Compound  Space group  System  lab value  Theory  Remark  Result
Ba5SSe4  Immm, no. 71  -  -  r2SCAN meta-GGA  -  volume per atom 36.0 A^3/atom
YMnCoGe2  F222, no. 22  -  -  LAK  -  net spin moment 1.03 Bohr magnetons per atom
VRuFe4  F-43m, no. 216  -  -  MACE-MPA-0 (machine-learned potential)  -  longitudinal sound velocity v_l (polycrystalline) 5.864 km/s; v_t (polycrystal) 3.291 km/s; Debye temperature (elastic) 475.1 K
Ti5CN4  P-6m2, no. 187  -  -  MACE-MPA-0 (machine-learned potential)  -  heat of formation -1.23 eV atom⁻¹
InAl2GaAs2Sb2  Pm, no. 6  +1.5% biaxial strain in (010), no Poisson relaxation  -  PET-OMAD-S (machine-learned potential)  -  min. optical phonon freq. at Γ (imag. as negative) 39.62 cm^-1
Ga4S4TeSe  Imm2, no. 44  -  -  DFT (PBEsol)  -  computed band gap E_g 2.00 eV
RbKNa2Se2  P4mm, no. 99  -  -  r2SCAN meta-GGA  -  unit cell dimension a 4.810 Å; unit cell dimension c 7.786 Å; crystallographic density D_x 3.028 g/cm^3; mean NN distance 3.080 Å; avg. distance from Se to its 4 NNs 2.923 Å
AgInSeTe  R3m, no. 160  -  -  PET-OMat-S (machine-learned potential)  -  min. optical phonon freq. at Γ (imag. as negative) 29.64 cm^-1
chalcopyrite AgInS2  I-42d  +2% uniaxial strain along [100], other dimensions held  -  DFT (PBEsol)  -  min. optical phonon freq. at Γ (imag. as negative) 36.15 cm^-1
PdCuAsSe  P4/nmm, no. 129  -  -  DFT (PBEsol)  -  heat of formation -0.05 eV atom⁻¹
RbLiHgF6  P312, no. 149  lattice fixed to that of KLiHgF6  -  AM05  -  density of states within about 0.2 eV of the Fermi energy 1.064 states/eV per atom
CuO (cupric oxide)  P42/mmc, no. 131  +4.5% (100) biaxial strain  unstrained CuO (monoclinic (tenorite), C2/c): highest zone-centre phonon = 625 cm⁻¹ (powder, 300 K, Raman spectroscopy)  optB88-vdW  without LO-TO splitting  highest Γ-point phonon frequency 450 cm^-1
MoNb2N3  P63/mmc  -  -  MACE-MPA-0 (machine-learned potential)  without LO-TO splitting  highest Γ-point phonon frequency 584 cm^-1
SiSn  R-3m, no. 166  -  -  DFT (PBEsol)  without LO-TO splitting  highest Γ-point phonon frequency 441 cm^-1
Zr4S2Se5Te  P3m1, no. 156  -  -  HISS+SOC  -  computed band gap E_g 0.00 eV
Ag2HgSnS2Te2  Fmm2, no. 42  -  -  DFT (PBEsol)  -  volume per atom 28.1 A^3/atom